B2 AlPt | LAK | atomic volume 14.6 Å³/atom
Cd5S5SeZn [P2], +1.5% uniaxial strain along [001] | HSE06@PBE | theoretical VBM–CBM gap 1.92 eV
Ruddlesden-Popper Ba2O4Pb, at 10 GPa | PET-OMat-S (machine-learned potential) | atomic volume 16.8 Å³/atom [expt.: Ba2O4Pb (I4/mmm) at ambient pressure: volume 17.53 Å³/atom (diffraction)]
CoPt2Ni [Pmmm] | revTPSS | density of states within about 0.2 eV of the Fermi energy 1.117 states/eV per atom | mean carrier speed at the Fermi energy 3.158 10⁵ m/s | spin polarisation near the Fermi level -59.24 % | largest single-site spin moment (m_max) 2.001 μ_B
Ba3GeS4 [Pm-3m] | optB88-vdW (remark: without LO-TO splitting) | highest-frequency Γ mode without LO–TO splitting 210 cm⁻¹
SSeW, freestanding sheet | DFT-r2SCAN (remark: doubtful) | electron affinity (EA) 3.65 eV
CNNbTi [Cm] | DFT-PBEsol | ΔHf -1.23 eV/atom
PS3Si, freestanding sheet | HSE06@PBE | electron affinity (EA) 3.68 eV
chalcopyrite ZnSnP2 [I-42d], +3% uniaxial strain along [001], other dimensions held | PBE+D3(BJ) | elastic strain energy 6.788 meV/atom | σ_uniaxial (tensile > 0) 3.020 GPa
NaSb2Se4Tl [C2/m], +2% uniaxial strain along [001] | DFT-PBEsol | lowest ω_opt(Γ) (< 0 if imaginary) 46.50 cm⁻¹
SSeZn2 [P-4m2] | PBE+D3(BJ) | lowest ω_opt(Γ) (< 0 if imaginary) 75.25 cm⁻¹
cubic BiK3 [Fm-3m], -1% uniaxial strain along [110] | rev-vdW-DF2 | lowest ω_opt(Γ) (< 0 if imaginary) 56.86 cm⁻¹
HfWTe8 [P422] | DFT-PBE | atomic volume 30.4 Å³/atom
AlSbSeTe2, freestanding sheet | DFT-PBE (remark: doubtful) | electron affinity (EA) 3.98 eV
24R-CSi, +3% biaxial strain in the (0001) plane | SCAN | harmonic average of the effective mass of holes over crystal directions 0.491 m_0 [expt.: unstrained CSi (4H, P63mc): hole mass 1 m_e (300 K)]
HfZrSi2O8 [Amm2], at 3 GPa | PBE+D3(BJ) | harmonic average of the effective mass of holes over crystal directions 1.264 m_0
HfSi4Ti3 [Pmmm], +1% biaxial strain in the (001) plane | DFT-PBE | density of states within about 0.2 eV of the Fermi energy 0.589 states/eV per atom | elastic strain energy 1.542 meV/atom | ⟨σ∥⟩ (tension positive) 1.688 GPa
NbTaTi6Si8 [Pmm2] | SevenNet-l3i5 (machine-learned potential) | atomic volume 15.1 Å³/atom
FeGeMn [P63/mmc], +1% biaxial strain in the (0001) plane, other dimensions held | DFT-PBEsol | mean nearest-neighbour distance 2.397 Å | smallest first-neighbour distance of iron 2.357 Å | maximum first-shell Fe–neighbour separation r_max 2.663 Å
O8Sn7Zn [Pmm2], -1.5% biaxial strain in the (001) plane, other dimensions held | r2SCAN+D3(BJ) (remark: doubtful) | harmonic average of the effective mass of holes over crystal directions 2.066 m_0 | elastic strain energy 5.385 meV/atom
Si8TaTi3 [Pmm2] | DFT-r2SCAN (remark: doubtful: it includes the strain energy of another functional's geometry) | ΔHf -0.47 eV/atom
GeS2, freestanding sheet | SevenNet-l3i5 (machine-learned potential) | lowest ω_opt(Γ) (< 0 if imaginary) 116.8 cm⁻¹
P2PbSi [P3m1], +1.6% biaxial strain in the (0001) plane | DFT (LDA) | theoretical VBM–CBM gap 0.16 eV
AlCsS2 [Fd-3m] | DFT-PBEsol | Hill-averaged shear modulus GH 11.70 GPa | VRH-averaged elastic modulus E 31.97 GPa | elastic stiffness c11 45.67 GPa | elastic stiffness c12 36.77 GPa | elastic stiffness c44 21.85 GPa